r²SCAN run on 3C-CSi (F-43m) finished: K_0 = 227 GPa; vs measured: bulk modulus = 220 GPa (β)
rev-vdW-DF2 run on Cl3V (R-3) finished: atomic volume = 22.0 Å³/atom; vs measured: volume = 22.62 Å³/atom (diffraction)
revPBE run on filled skutterudite Fe4P12Pr finished: formation energy per atom = -0.56 eV/atom
BLYP run on gurimite (Ba3O8V2) finished: unit cell dimension a = 5.954 Å, unit-cell parameter c = 21.611 Å; vs measured: a = 5.762, c = 21.287 Å (diffraction)